Computed values

Ga4 S2 Se1 Te1 in P3m1 by LDA -> volume 23.1 Å3/atom
GaScBN3 in P3m1 by r²SCAN -> volume 10.6 Å3/atom
Heusler MnRh2Ge by SevenNet-0 (machine-learned potential) -> volume 14.1 Å3/atom
Ge1 Hf1 O8 Zr2 in Amm2 by SevenNet-l3i5 (machine-learned potential) -> volume 11.5 Å3/atom
Al1 In2 Sb3 in C222 by PET-OMat-S (machine-learned potential) -> volume 34.3 Å3/atom
Ir3 Ru4 in R-3m by GGA-PBEsol -> volume 13.6 Å3/atom
As1 Nb4 P3 in Pmm2, +1% biaxial strain in the (001) plane by GGA-PBEsol -> volume 16.1 Å3/atom
Br6 K2 Se1 in Fm-3m, -1% uniaxial strain along [111] by MACE-MPA-0+D3(BJ) (machine-learned potential) -> volume 32.0 Å3/atom [experimental value: unstrained Br6 K2 Se1 (Fm-3m): volume = 30.91 Å³/atom (diffraction)]